Calculated properties

Formula	Symmetry	System	Functional	Remark	Result	measured
methylated amorphous SiO2 (a model of SiOCH), with 2.8 Si-CH3 and 1.4 OH per nm²	-	reaction C3H9OSi* + H* → C3H10OSi at a full inhibitor layer of hexamethyldisilazane (bound by SiMe3(NHSiMe3) + H* → SiC3H9* + SiC3H11N; 0.7 per nm²), 1.45 nm² cell	optB88-vdW//r2SCAN+rVV10	r2SCAN+rVV10 missed its lab check on layers' densities and losses; from a constrained structure, not a true saddle; one patch of a glass that a learned potential made; the products lie above the transition state; the saddle may be that of another motion; the slab may have a lower form	activation energy 5.29 eV	-
rearranged configuration of the OH-covered amorphous InGaZnO4 surface after exchange of 6.9 OH groups per nm² for Br	-	removal of one surface atom as InBr3(g), lateral cell area of 1.16 nm²	rev-vdW-DF2//r2SCAN+rVV10	not checked against measurements; a rebuilt layer, which a real surface needn't reach; an upper bound; one patch of a glass that a learned potential made	energy required for removal at the least strongly held site found, any ligands being taken from the surface 3.58 eV	-
formation of the Si2H3⁺/H⁻ ion pair in electron collisions with free Si2H4 molecules	-	parent molecule: disilene	PBE0-D3(BJ)//ωB97X-D3(BJ)	not checked against measurements	thermochemical threshold Eth(0 K) 10.23 eV	-
Cl⁻ production by DEA to gas-phase TiCl4(CO) with TiCl3(CO) as the neutral fragment	-	-	B2GP-PLYP-D3(BJ)//ωB97X-D3(BJ)	not checked against measurements	thermochemical threshold Eth(0 K) 0.03 eV	-
Cl on S's site beside a vacancy of S across the layer in free-standing monolayer 2H-WS2	-	-	HSE	not checked against measurements	E_f (q = 0) relative to Cl2 gas and α-S 4.23 eV	-
Pb2ZrTiO6	R3m	interstitial C	DD-RSH-CAM	-	minimum C–O interatomic distance in charge state +4 1.26 Å; minimum C–O interatomic distance in charge state -2 1.40 Å	-
unimolecular decomposition of ZrClBr(g) to ZrCl(g) and Br(g)	-	-	ωB97M-V//ωB97X-D3(BJ)	not checked against measurements; a ground state's spin is unsure	D_0 4.62 eV	-
otherwise clean pseudomorphic Si0.5Ge0.5(001)-2×1 on Si (−2.0% in-plane strain)	-	reaction SiH2* → SiH* + H* (decomposition of an adsorbed fragment; the group's H moves to a surface Ge atom that is bonded to its site) bridging neighbouring atoms of two dimers in one row (Si and Si), 2.36 nm² slab cell	rev-vdW-DF2//r2SCAN+rVV10	r2SCAN+rVV10 missed its lab check on barriers; one random arrangement of the alloy; the reference surface relaxed to a lower form	activation barrier 1.12 eV; activation energy of the reverse reaction 0.59 eV	-
calcium nickel nitride	P42/mmc	-	GGA-PBEsol	-	unit cell dimension a 3.5107 Å; unit cell dimension c 6.9679 Å	a = 3.581, c = 7.01 Å (powder X-ray diffraction)
the second transition state in the aqueous cleavage of the Si-N bond of Si(NH2)2(OH)-NHSiH3 (a cluster model of silicon nitride) by H2O2 (keeping its O-O bond)	-	3 further explicit waters, etchant at 1 mol/L, associative path; at this point: H transfer	ωB97M-V/SMD//B3LYP-D4	-	Si(central)–N(leaving) Wiberg index 0.53; intrinsic atomic orbital partial charge on the central silicon atom 1.76 e; IAO partial charge of the leaving nitrogen atom -1.06 e	-
aqueous cleavage of the Ge-Ge bond of GeH3-GeH3 (a cluster model of germanium) by HF2⁻	-	extra explicit H2O: 3, etchant: 1 mol/L, pathway: direct, no adduct	PBE0-D3(BJ)/SMD//B3LYP-D4	this method missed its lab check; in ωB97M-V/SMD it lies below a neighboring minimum, so is no barrier from that side	relative Gibbs energy of TS2 (hydrogen transfer, 25 °C, separated reactants as zero) 144.8 kJ/mol	-
gas-phase dissociative electron attachment e⁻ + Ti(SiH3)(OMe)3 → Ti(SiH3)(OMe)2⁻ + OCH3	-	-	r2SCAN-D4//ωB97X-D3(BJ)	not checked against measurements	thermochemical threshold Eth(0 K) 3.58 eV	-
Ta5Ga3	I4/mcm	r²SCAN geometry	LAK	-	ballistic conductance per unit area across the (001) plane 0.442 ×10¹⁵ S/m²; ballistic conductance per unit area across the (100) plane 0.267 ×10¹⁵ S/m²; ballistic conductance per unit area across the (110) plane 0.256 ×10¹⁵ S/m²; ballistic conductance per unit area across the (101) plane 0.427 ×10¹⁵ S/m²; ballistic conductance per unit area across the (111) plane 0.408 ×10¹⁵ S/m²	-
clean α-Al2O3(0001) surface with an adsorbed Mo_4 cluster	-	lowest-energy non-flat-lying structure	r2SCAN+rVV10	-	min. d(Mo–Mo), intracluster 2.17 Å; d_min(O_surf) 2.07 Å; total Bader charge of the cluster 0.41 e; net Hirshfeld spin moment of the cluster 0.6 μ_B; adhesion energy of the cluster to the support, without cluster relaxation energy (positive = attractive) 6.16 eV	-
wurtzite Zn0.67Mg0.33O with uncompensated vacancies on 4.17% of the O sites	-	stress-free, one quasi-random Zn32Mg16O46 cell, single domain	HSE	not checked against measurements	elastic constant C11 198 GPa; elastic constant C12 103 GPa; elastic constant C13 88 GPa; elastic constant C33 179 GPa; elastic constant C44 48 GPa	-
wurtzite aluminium nitride	-	point defect As(N), lowest-energy configuration for each charge state	HSE	not checked against measurements	relaxation volume of the defect with charge +1, electron chemical potential at the VBM 16.4 Å^3; relaxation volume in charge state +1 with the Fermi level at the conduction band minimum 23.4 Å^3; formation energy shift per percent of tensile biaxial (001) strain, q = +1, at EF = EV -326 meV/%; formation energy change per unit tensile strain under [100] uniaxial stress, q = +1, EF at the valence band maximum -116 meV/%	-